Calculations on Hf2TiW3C2 [P3m1] (+0.75% biaxial strain in the (0001) plane) with PET-OMat-S (machine-learned potential) yield a cell volume per atom of 15.2 Å³/atom.
With PBEsol, we obtain for NaSr2Fe2N3 [C2/c] a cell volume per atom of 15.6 Å³/atom.
Calculations on Sr4CdS5 [I4/mmm] with PET-OMat-S (machine-learned potential) yield a cell volume per atom of 26.6 Å³/atom.
Calculations on HfSn3O8 [Cmmm] with MACE-MPA-0+D3(BJ) (machine-learned potential) yield a cell volume per atom of 12.4 Å³/atom.
Calculations on KAl6 [Pm-3m] with PBEsol yield a cell volume per atom of 34.6 Å³/atom.
With MACE-MPA-0 (machine-learned potential), we obtain for FeCoNi2B4 [Pm] (+3% uniaxial strain along [100]) a cell volume per atom of 7.9 Å³/atom.
Calculations on Hf2FeCu [P4/mmm] with AM05 yield a cell volume per atom of 15.6 Å³/atom.
With r²SCAN, we obtain for HgIn4Sb4Te [R3m] a cell volume per atom of 35.4 Å³/atom.
With PET-OMat-S (machine-learned potential), we obtain for MnBi2O6 [P-31m] a cell volume per atom of 14.0 Å³/atom.
With r²SCAN, we obtain for CdSiSbAs [I2_12_12_1] a cell volume per atom of 27.1 Å³/atom.
Calculations on NaSbSe2 [R-3m] with HSE06 yield a cell volume per atom of 25.7 Å³/atom.
Calculations on Mg3NiO4 [Cmmm] with r²SCAN yield a cell volume per atom of 9.2 Å³/atom.
With HSE06, we obtain for wadsleyite (magnesium orthosilicate) [Imma] a cell volume per atom of 9.6 Å³/atom. In experiments on it, the volume is 9.61 Å³/atom (diffraction).
Calculations on TaRh2 [Cmmm] (+0.75% biaxial strain in the (100) plane) with PET-MAD-S 1.6 (machine-learned potential) yield a cell volume per atom of 15.0 Å³/atom.
With PET-OMat-S+D3(BJ) (machine-learned potential), we obtain for ZrTi2Pt3Si3 [P3m1] (-2% biaxial strain in the (0001) plane) a cell volume per atom of 16.8 Å³/atom.
With r²SCAN, we obtain for In3N2Sb [P31m] (+2% uniaxial strain along [0001]) a cell volume per atom of 21.1 Å³/atom.
With r2SCAN+rVV10, we obtain for Ta2Nb3Hg [Cmmm] a cell volume per atom of 18.1 Å³/atom.
With MACE-MPA-0 (machine-learned potential), we obtain for Gd3TiO [P-4m2] a cell volume per atom of 22.6 Å³/atom.
Calculations on Rh5Pt [P4/mmm] with SevenNet-0 (machine-learned potential) yield a cell volume per atom of 14.5 Å³/atom.
With rigid-ion Morse (force field), we obtain for pseudobrookite Sc2TiO5 (+2.4% biaxial strain in the (001) plane) a cell volume per atom of 13.1 Å³/atom.
With SevenNet-l3i5 (machine-learned potential), we obtain for RuCo2PdNi4 [P-4m2] a cell volume per atom of 11.8 Å³/atom.
With SOGGA, we obtain for La3AuN3 [P4/mmm] (+1.5% uniaxial strain along [100]) a cell volume per atom of 17.8 Å³/atom.
Calculations on Al2LaSi2 [P4/mmm] with PET-OMAD-S (machine-learned potential) yield a cell volume per atom of 18.7 Å³/atom.
With MS0, we obtain for Ti5Mo [P-3m1] a cell volume per atom of 16.6 Å³/atom.